First-principles data

Crystal & Space group & Case & Theory & Remark & Volume [Å³ per atom] & measured \\
\hline
hexagonal RhAuSe$_{2}$ & P6$_{3}$/mmc, no. 194 & - & N12 & - & 21.7 & - \\
tetragonal PbSr$_{3}$S$_{4}$ & P4/mmm, no. 123 & - & PET-OMat-S+D3(BJ) (machine-learned potential) & - & 26.7 & - \\
cubic Zn$_{7}$Hf & Fm-3m, no. 225 & - & HSE06 & - & 16.3 & - \\
Ba2La2O5 & P4/mmm & - & r2SCAN & - & 20.4 & - \\
tetragonal InSc$_{5}$Te$_{4}$ & I4/m, no. 87 & under 0.5 GPa & BEEF-vdW & - & 25.8 & - \\
tetragonal GaFeMnW & P4$_{2}$22, no. 93 & - & MACE-MPA-0 (machine-learned potential) & - & 13.1 & - \\
monoclinic C$_{5}$H$_{5}$ClISb & P2$_{1}$/m, no. 11 & - & r²SCAN+D3(BJ) & - & 17.3 & - \\
rhombohedral ZnSiO$_{3}$ & R32, no. 155 & under biaxial strain of -1% in the (0001) plane & SevenNet-l3i5 (machine-learned potential) & - & 9.1 & unstrained ZnSiO3 (C2/c): volume 11.05 Å³/atom (diffraction) \\
ZrIrCo & Imma & -1.5% biaxial strain in the (010) plane & PET-OMat-S (machine-learned potential) & - & 15.1 & - \\
Heusler AlCo$_{2}$Ti & Fm-3m, no. 225 & - & TM & - & 12.1 & - \\
Co2CuIn2 & I4/mmm & -1.2% uniaxial strain along [100] & PET-OMat-S (machine-learned potential) & - & 15.3 & - \\
rhombohedral AuPd & R-3m, no. 166 & - & r2SCAN & - & 16.2 & - \\
CsVF6 & F-43m & - & r2SCAN & doubtful & 22.3 & - \\
monoclinic Pt$_{5}$Yb & Cm, no. 8 & under biaxial strain of -2% in the (001) plane & SevenNet-l3i5 (machine-learned potential) & doubtful: the cells may differ in a second way, such as a distortion that only some of them made, so their differences needn't come from the stated change & 17.8 & - \\
orthorhombic C$_{12}$H$_{4}$N$_{4}$S$_{3}$ & Pna2$_{1}$, no. 33 & under 1.5 GPa & MACE-MPA-0+D3(BJ) (machine-learned potential) & - & 11.8 & C12H4N4S3 (Pna21) at ambient pressure: volume 12.41 Å³/atom (173 K, diffraction) \\
TaWMo2Co12 & P-6m2 & +2% biaxial strain in the (0001) plane & r2SCAN & - & 11.7 & - \\
rhombohedral Nb$_{4}$Ta$_{3}$C$_{2}$N$_{5}$ & R3m, no. 160 & under 12 GPa & MACE-MPA-0 (machine-learned potential) & - & 10.8 & - \\
rhombohedral Ni$_{3}$VTi$_{2}$ & R-3m, no. 166 & - & MEAM (force field) & - & 13.8 & - \\
Ca5Ga2P4 & Cmce & - & PET-OMat-S (machine-learned potential) & - & 27.5 & - \\
double perovskite AgCs$_{2}$AsCl$_{6}$ & Fm-3m, no. 225 & - & vdW-DF-cx & - & 28.1 & - \\
trigonal Sn$_{2}$MoS$_{2}$Se$_{4}$ & P3m1, no. 156 & under 6 GPa & r²SCAN+rVV10 & - & 20.7 & - \\
NiCu3Al3 & R3m & - & HSE06 & - & 13.0 & - \\
rhombohedral SrGeF$_{6}$ & R-3m, no. 166 & - & HSE06 & - & 12.7 & - \\
rhombohedral In$_{4}$Te$_{2}$SeS & R3m, no. 160 & under biaxial strain of +1.5% in the (0001) plane & LDA & - & 30.6 & - \\